PBEsol predicts that ordered Sn0.625Ge0.375 (P-43m) (-1.2% biaxial strain in the (001) plane) has a density ρ of 5.664 g/cm³, a mean NN distance of 2.670 Å, a d_min(Sn–first shell) of 2.656 Å, a longest Sn–X distance (X = first-shell neighbor) of 2.768 Å and a lattice strain perpendicular to the (001) planes of 1.154 %.
PBEsol gives FeNbO4 (Cmmm) (remark: not the ground state) a density ρ of 5.345 g/cm³, a mean NN distance of 1.981 Å, a cell length a of 6.523 Å, a lattice parameter b of 6.703 Å, a c-axis lattice parameter of 3.023 Å and a mean distance d_avg of the 6 nearest atoms from the Fe site of 2.010 Å.
PBE predicts that NbMoS3 (P21/m) has a density ρ of 5.463 g/cm³, a mean NN distance of 2.428 Å, a cell length a of 6.246 Å, a lattice parameter b of 3.273 Å, a c-axis lattice parameter of 8.729 Å and a β (conventional cell) of 103.8 degrees.
PBE predicts that GeSnO3 (Pm-3m) has a density ρ of 5.941 g/cm³, a mean NN distance of 2.198 Å, a cell length a of 4.060 Å and a mean distance d_avg of the 12 nearest atoms from the Ge site of 2.871 Å.
PBEsol predicts that Ca2RuH6 (Fm-3m) has a density ρ of 3.444 g/cm³, a mean NN distance of 1.886 Å, a cell length a of 7.122 Å and a mean distance d_avg of the 6 nearest atoms from the Ru site of 1.705 Å. As measured, it has a density of 3.32 g/cm³ (fluorite-type metal lattice) and a = 7.24 Å (fluorite-type metal lattice, X-ray powder diffraction).
PBEsol predicts that YGaS2H2 (Pmm2) has a density ρ of 4.551 g/cm³, a mean NN distance of 2.166 Å, a cell length a of 3.551 Å, a lattice parameter b of 3.684 Å, a c-axis lattice parameter of 6.269 Å and a mean distance d_avg of the 12 nearest atoms from the S site of 2.778 Å.
PBEsol gives Ru3PtNi8 (C2/m) a density ρ of 11.55 g/cm³, a mean NN distance of 2.504 Å, a cell length a of 8.742 Å, a lattice parameter b of 5.125 Å, a c-axis lattice parameter of 6.211 Å and a β (conventional cell) of 91.05 degrees.
PBEsol predicts that TaSi3C2Ge2 (P3m1) has a density ρ of 5.806 g/cm³, a mean NN distance of 2.039 Å, a cell length a of 3.368 Å, a c-axis lattice parameter of 12.65 Å and a mean distance d_avg of the 3 nearest atoms from the Ta site of 2.108 Å.
r2SCAN gives HfV2TiSi8 (Cm) a density ρ of 5.446 g/cm³, a mean NN distance of 2.471 Å, a cell length a of 13.55 Å, a lattice parameter b of 3.507 Å, a c-axis lattice parameter of 7.097 Å and a β (conventional cell) of 90.00 degrees.
r2SCAN predicts that V2O (C222) has a density ρ of 5.915 g/cm³, a mean NN distance of 1.991 Å, a cell length a of 3.085 Å, a lattice parameter b of 4.341 Å, a c-axis lattice parameter of 4.943 Å and a mean distance d_avg of the 4 nearest atoms from the O site of 1.991 Å.
PBEsol gives Pt2LiIn (P4/mmm) a density ρ of 13.94 g/cm³, a mean NN distance of 2.754 Å, a cell length a of 4.030 Å, a c-axis lattice parameter of 3.756 Å and a mean distance d_avg of the 12 nearest atoms from the Li site of 2.786 Å.
PBE gives Al2YN3 (Immm) a density ρ of 4.735 g/cm³, a mean NN distance of 2.080 Å, a cell length a of 3.045 Å, a lattice parameter b of 4.621 Å, a c-axis lattice parameter of 9.215 Å and a mean distance d_avg of the 6 nearest atoms from the Al site of 2.166 Å.
PBEsol predicts that Pb2HfSnO6 (Amm2) has a density ρ of 9.673 g/cm³ and a mean NN distance of 2.134 Å.
PBE gives LaAlO3 (Imma) a density ρ of 6.374 g/cm³, a mean NN distance of 2.030 Å, a cell length a of 5.396 Å, a lattice parameter b of 7.622 Å, a c-axis lattice parameter of 5.419 Å and a minimum pair distance r_min around Al sites of 1.921 Å. Experimentally, LaAlO3 (perovskite, R-3c) has a density of 6.532 g/cm³ (from unit-cell volume).
PBEsol predicts that Ru2CrAg2 (I4/mmm) (at 7.5 GPa) has a density ρ of 11.25 g/cm³, a mean NN distance of 2.603 Å and a mean distance d_avg of the 12 nearest atoms from the Ru site of 2.671 Å.
PBE gives TiTaAlC (P-3m1) (P-3m1 order with 17% unlike pairs) a density ρ of 7.830 g/cm³, a mean NN distance of 2.324 Å, a cell length a of 3.074 Å and a c-axis lattice parameter of 27.77 Å.
PBEsol predicts that NaAlPb (P4/nmm) has a density ρ of 5.466 g/cm³, a mean NN distance of 3.019 Å, a cell length a of 4.457 Å, a c-axis lattice parameter of 7.866 Å and a mean distance d_avg of the 4 nearest atoms from the Pb site of 2.893 Å.
PBE gives InNbO4 (indium niobate) (Pban) a density ρ of 6.306 g/cm³, a mean NN distance of 1.947 Å, a cell length a of 5.102 Å, a lattice parameter b of 5.523 Å, a c-axis lattice parameter of 5.079 Å and a mean distance d_avg of the 4 nearest atoms from the In site of 2.155 Å.
r2SCAN gives Cs2CuPBr6 (P4/mmm) a density ρ of 4.646 g/cm³, a mean NN distance of 2.813 Å, a cell length a of 5.203 Å, a c-axis lattice parameter of 11.09 Å and a mean distance d_avg of the 4 nearest atoms from the Cu site of 2.602 Å.
PBE predicts that TaWO4 (Cmmm) has a density ρ of 10.17 g/cm³, a mean NN distance of 2.009 Å, a cell length a of 7.064 Å, a lattice parameter b of 7.111 Å, a c-axis lattice parameter of 2.788 Å and a mean distance d_avg of the 6 nearest atoms from the W site of 2.042 Å.
PBEsol gives Hf3SiO8 (P2/m) a density ρ of 8.530 g/cm³, a mean NN distance of 1.946 Å, a cell length a of 4.641 Å, a lattice parameter b of 3.104 Å, a c-axis lattice parameter of 9.349 Å and a β (conventional cell) of 91.38 degrees.
r2SCAN gives Pb5GeSi2 (Cm) a density ρ of 7.273 g/cm³, a mean NN distance of 2.734 Å, a cell length a of 15.18 Å, a lattice parameter b of 4.489 Å, a c-axis lattice parameter of 7.913 Å and a β (conventional cell) of 99.44 degrees.
r2SCAN predicts that RuB2 (ruthenium diboride) (Pmmn) has a density ρ of 7.564 g/cm³, a mean NN distance of 1.933 Å, a cell length a of 2.870 Å, a lattice parameter b of 4.647 Å, a c-axis lattice parameter of 4.040 Å and a mean distance d_avg of the 8 nearest atoms from the Ru site of 2.200 Å. When it is measured, the density is 7.567 g/cm³ (X-ray) and a = 2.865, b = 4.645, c = 4.045 Å (diffraction, on the paper's own axes).
PBEsol predicts that altaite (lead telluride) (-2.4% uniaxial strain along [001]) has a density ρ of 8.560 g/cm³, a mean NN distance of 3.138 Å, a d_min(Pb–first shell) of 3.138 Å, a longest Pb–X distance (X = first-shell neighbor) of 3.217 Å and a mean strain normal to the load axis of 0.073 %. In the lab, unstrained PbTe (Fm-3m) shows a density of 8.16 g/cm³ (300 K).
PBEsol predicts that WMnO4 (Cmmm) has a density ρ of 7.839 g/cm³, a mean NN distance of 1.948 Å, a cell length a of 6.483 Å, a lattice parameter b of 6.773 Å, a c-axis lattice parameter of 2.922 Å and a mean distance d_avg of the 6 nearest atoms from the W site of 1.966 Å. Experiment gives WMnO4 (huebnerite, P2/c) a density of 7.1 g/cm³.
PBE gives Zn4PTe2Br (Pmm2) a density ρ of 4.760 g/cm³, a mean NN distance of 2.459 Å, a cell length a of 4.215 Å, a lattice parameter b of 8.724 Å, a c-axis lattice parameter of 5.954 Å and a first-shell ⟨d⟩ at the Zn site of 2.471 Å.
PBEsol predicts that MgSrO4 (I422) has a density ρ of 4.242 g/cm³, a mean NN distance of 1.803 Å, a cell length a of 4.750 Å, a c-axis lattice parameter of 6.105 Å and a mean distance d_avg of the 8 nearest atoms from the Mg site of 2.457 Å.
PBE predicts that Cd2In2O5 (P63/mmc) has a density ρ of 6.490 g/cm³, a mean NN distance of 2.182 Å, a cell length a of 3.579 Å, a c-axis lattice parameter of 24.65 Å and a mean distance d_avg of the 4 nearest atoms from the Cd site of 2.210 Å.
PBE gives ZrNi (Pm-3m) a density ρ of 7.551 g/cm³, a mean NN distance of 2.777 Å, a cell length a of 3.207 Å and a mean distance d_avg of the 8 nearest atoms from the Ni site of 2.777 Å.
PBE+D3(BJ) gives WTiS3Te (P3m1) a density ρ of 6.561 g/cm³, a mean NN distance of 2.471 Å, a cell length a of 3.315 Å, a c-axis lattice parameter of 12.11 Å and a mean distance d_avg of the 6 nearest atoms from the Ti site of 2.431 Å.
PBE+D3(BJ) predicts that ZnO (zinc oxide) (P63/mmc) has a density ρ of 4.733 g/cm³, a mean NN distance of 1.892 Å, a cell length a of 3.276 Å and a minimum pair distance r_min around Zn sites of 1.892 Å. Experimentally, ZnO (zincite, P63mc) has a density of 5.68 g/cm³ (specific gravity).
PBEsol predicts that Cd5HgSe6 (P-3m1) has a density ρ of 7.603 g/cm³, a mean NN distance of 2.819 Å, a cell length a of 3.988 Å, a c-axis lattice parameter of 19.60 Å and a mean distance d_avg of the 6 nearest atoms from the Se site of 2.823 Å.